compound & space group & system & method & E_f [eV/atom] & lab value \\
\hline
AlMo4S8 & F-43m & - & r2SCAN & -1.00 & - \\
RuK2SbO6 & R-3, rhombohedral & - & HSE06 & -1.42 & - \\
MnBaO2 & P21/m, monoclinic & - & r²SCAN+U & -2.35 & - \\
Al2Be10C5N2 & R3m, rhombohedral & - & r2SCAN & -0.53 & - \\
cubic triiron tetraoxide & - & - & r2SCAN & -1.64 & formation enthalpy -1118 kJ/mol (magnetite, 298 K) \\
CsNaRe2O8 & P-3m1 & - & r2SCAN & -2.01 & - \\
rock-salt NaCl & - & - & LDA & -1.98 & formation enthalpy -411 kJ/mol (298 K, thermochemical table) \\
BiBa2F & C2/c, monoclinic & - & r2SCAN & -2.24 & - \\
TaMnO3F3 & R3, rhombohedral & - & r²SCAN+U & -2.78 & - \\
ordered Mg0.8Hg0.2S & P-3m1, trigonal & - & r²SCAN+rVV10 & -1.35 & - \\
Fe3O2F4 & Amm2, orthorhombic & - & r²SCAN+U & -2.22 & - \\
Sc3Au2F15 & Cmmm, orthorhombic & - & r²SCAN+rVV10 & -2.99 & - \\
Pt12Gd2B5 & P1, triclinic & - & r2SCAN & -0.62 & - \\
VTi2C3 & P-3m1, trigonal & - & r2SCAN & -0.84 & - \\
PtNiO3 & Cmmm, orthorhombic & - & r²SCAN+U & -0.90 & - \\
Cs2MnCl5 & P4/mmm & - & r²SCAN+U & -1.85 & - \\
Y2LuGe2 & P4/mbm, tetragonal & - & r2SCAN & -0.89 & - \\
copper monobromide & R3m, rhombohedral & - & PBE+D3 & -0.09 & CuBr (sphalerite, F-43m): formation enthalpy -104.6 kJ/mol \\
PbYb2Li & Fm-3m, cubic & - & r2SCAN & -0.45 & - \\
lithium nickel dioxide & C2/m, monoclinic & - & r2SCAN & -1.55 & LiNiO2 (R-3m): formation enthalpy -593.2 kJ/mol (powder, 298 K, high-temperature oxide melt drop solution calorimetry) \\
RhFe5N4 & P-4m2, tetragonal & - & r2SCAN & -0.05 & - \\
Li3PS4 & Cmc21 & - & r²SCAN+rVV10 & -1.04 & - \\
TiLi4S4 & Fmm2, orthorhombic & no spin & r²SCAN+rVV10 & -1.48 & - \\
TiCu4Se4 & I-42m, tetragonal & - & r²SCAN+rVV10 & -0.56 & - \\
Mn2Y3As2F7 & P4mm, tetragonal & - & r²SCAN+U & -3.05 & - \\
Ni2KF7 & Imma, orthorhombic & - & r²SCAN+U & -2.14 & - \\
CoFe3As2 & P-4m2, tetragonal & - & r2SCAN & -0.05 & - \\
K2FeIO6 & R-3m & - & r²SCAN+U & -1.28 & - \\
BiSnRb & P63mc, hexagonal & - & PBE & -0.28 & - \\
LuTlO2 & R-3m, rhombohedral & - & HSE06+D3 & -2.44 & - \\
Mg2InO5B & Pm, monoclinic & - & r2SCAN & -2.58 & - \\
CaLuCuS3 & P21/m & - & HSEsol & -1.85 & - \\